DFT results

compound	space group	case	experiment	functional	remark	result
Cu₃SbTe₄(100) surface	#121	6.0 Å thick film	-	DFT (LDA)	-	density of states within about 0.2 eV of the Fermi energy 0.533 states/eV per atom
HfGe2	P6222	(0001) surface, 7.0 Å film	-	DFT (LDA)	doubtful	density of states within about 0.2 eV of the Fermi energy 0.693 states/eV per atom
MnAu3	P63/mmc	-	-	hybrid DFT (HSE06)	not the ground state	density of states within about 0.2 eV of the Fermi energy 0.278 states/eV per atom; spin polarization ratio near the Fermi energy -11.36 %; highest spin magnetic moment among all atomic sites 4.545 μ_B
Ru₂MoNb₃(100) surface	#65	8.9 Å thick film	-	DFT (LDA)	-	density of states within about 0.2 eV of the Fermi energy 0.926 states/eV per atom
Ti₄N₅(100) surface	#87	6.6 Å thick film	-	DFT (PBEsol)	-	density of states within about 0.2 eV of the Fermi energy 0.210 states/eV per atom
AuCu3-type Pb₃U	#221	-	ordered moment 1.7 μB (for U, roughly)	DFT (r2SCAN)	not the ground state	density of states within about 0.2 eV of the Fermi energy 2.058 states/eV per atom; avg. Fermi velocity v_F 1.629 10⁵ m/s; spin polarization ratio near the Fermi energy 69.92 %; highest spin magnetic moment among all atomic sites 2.618 μ_B
Ag₈Cr(001) surface	#139	6.1 Å thick film	-	DFT (r2SCAN)	doubtful	density of states within about 0.2 eV of the Fermi energy 0.380 states/eV per atom
BiTi₂Hf₂Sb(100) surface	#107	7.9 Å thick film	-	r2SCAN+SOC	-	density of states within about 0.2 eV of the Fermi energy 1.125 states/eV per atom
Sc₂GeTe	#160	-	-	MS-B86bl	-	density of states within about 0.2 eV of the Fermi energy 0.251 states/eV per atom; avg. Fermi velocity v_F 4.381 10⁵ m/s
VMoFe2	P4/mmm	(110) surface, 3.9 Å film	-	BLYP+SOC	doubtful	density of states within about 0.2 eV of the Fermi energy 1.118 states/eV per atom; highest spin magnetic moment among all atomic sites 1.064 μ_B; maximum absolute site-resolved orbital moment m_orb 0.034 μ_B
RhTi₅Sb₂(101) surface	#140	11.5 Å thick film	-	DFT (PBEsol)	-	density of states within about 0.2 eV of the Fermi energy 1.319 states/eV per atom
PtCo₄Ir₃(110) surface	#99	7.5 Å thick film	-	hybrid DFT (HSE06)	-	density of states within about 0.2 eV of the Fermi energy 0.502 states/eV per atom; spin polarization ratio near the Fermi energy -19.95 %; highest spin magnetic moment among all atomic sites 2.380 μ_B
PdFe₃Mn₂(010) surface	#12	7.0 Å thick film	-	DFT (r2SCAN)	-	density of states within about 0.2 eV of the Fermi energy 0.740 states/eV per atom; spin polarization ratio near the Fermi energy -54.43 %; highest spin magnetic moment among all atomic sites 3.949 μ_B
Ni₄ScMg₃(110) surface	#123	10.9 Å thick film	-	DFT (r2SCAN)	-	density of states within about 0.2 eV of the Fermi energy 0.477 states/eV per atom
Co₅Fe₄(110) surface	#139	11.9 Å thick film	-	DFT (LDA)	-	density of states within about 0.2 eV of the Fermi energy 1.008 states/eV per atom; spin polarization ratio near the Fermi energy -68.18 %; highest spin magnetic moment among all atomic sites 2.890 μ_B
In₂IrLa(010) surface	#63	15.3 Å thick film	-	hybrid DFT (HSE06)	-	density of states within about 0.2 eV of the Fermi energy 0.440 states/eV per atom
In₄Cu₂Au	-	(100)-cut slab, ≈11-Å-thick layer with the outermost In substituted by Sn, indices in the ordered crystal's lattice basis	-	optB88-vdW	-	density of states within about 0.2 eV of the Fermi energy 0.420 states/eV per atom
AlNiHf(10-10) surface	#189	17.7 Å thick film	-	DFT (PBEsol)	-	density of states within about 0.2 eV of the Fermi energy 0.535 states/eV per atom
Sn₂Ca	-	(10-10)-cut slab, thickness ≈ 12 Å, Pb substituted for the outermost Sn	-	PBEsol+D3(BJ)	-	density of states within about 0.2 eV of the Fermi energy 0.388 states/eV per atom
Bi₂In₃Ca(110) surface	#15	11.2 Å thick film	-	hybrid DFT (HSE06)	-	density of states within about 0.2 eV of the Fermi energy 0.195 states/eV per atom
MoW₈Nb₂(100) surface	#12	15.6 Å thick film	-	HSE12	-	density of states within about 0.2 eV of the Fermi energy 0.404 states/eV per atom
InAu₂Mg₃	#123	-	-	v2-sregTM	-	density of states within about 0.2 eV of the Fermi energy 0.338 states/eV per atom
Co₂LaAs₂(101) surface	#139	3.7 Å thick film	-	WC	-	density of states within about 0.2 eV of the Fermi energy 0.937 states/eV per atom; spin polarization ratio near the Fermi energy -67.82 %; highest spin magnetic moment among all atomic sites 0.403 μ_B
Al₃ZnTi₂(100) surface	#65	3.8 Å thick film	-	DFT (LDA)	-	density of states within about 0.2 eV of the Fermi energy 1.314 states/eV per atom
In₂Au₂Ca	-	(100)-cut slab, thickness ≈ 9 Å, indices referred to the ordered cell	-	HSE12	-	density of states within about 0.2 eV of the Fermi energy 0.473 states/eV per atom
CoMoNb₂	#225	-	-	DFT (PBEsol)	-	density of states within about 0.2 eV of the Fermi energy 0.803 states/eV per atom; avg. Fermi velocity v_F 3.326 10⁵ m/s; spin polarization ratio near the Fermi energy 36.80 %; Hill-averaged shear modulus G_H 83.36 GPa; Hill-averaged Young's modulus 221.8 GPa; elastic stiffness coefficient c11 333.7 GPa
CoFe₅(11-20) surface	#164	5.9 Å thick film	-	DFT (r2SCAN)	-	density of states within about 0.2 eV of the Fermi energy 0.740 states/eV per atom; spin polarization ratio near the Fermi energy -61.79 %; highest spin magnetic moment among all atomic sites 2.997 μ_B
AuMn₂Zr₃(110) surface	#123	4.5 Å thick film	-	DFT (PBEsol)	doubtful	density of states within about 0.2 eV of the Fermi energy 0.964 states/eV per atom
IrRu₃(11-20) surface	#187	8.1 Å thick film	-	DFT (LDA)	-	density of states within about 0.2 eV of the Fermi energy 1.454 states/eV per atom
Sn₂InNi₂	-	(100)-cut slab, thickness ≈ 9 Å, indexed as {100} in the underlying tetragonal cell, Sb substituted for the outermost Sn	-	DFT (PBEsol)	doubtful	density of states within about 0.2 eV of the Fermi energy 0.538 states/eV per atom
Ir₂FeMg(110) surface	#225	6.4 Å thick film	-	MVS	-	density of states within about 0.2 eV of the Fermi energy 0.747 states/eV per atom; spin polarization ratio near the Fermi energy -19.84 %; highest spin magnetic moment among all atomic sites 3.371 μ_B
Al₃Au₄(110) surface	#139	4.9 Å thick film	-	DFT (r2SCAN)	-	density of states within about 0.2 eV of the Fermi energy 0.329 states/eV per atom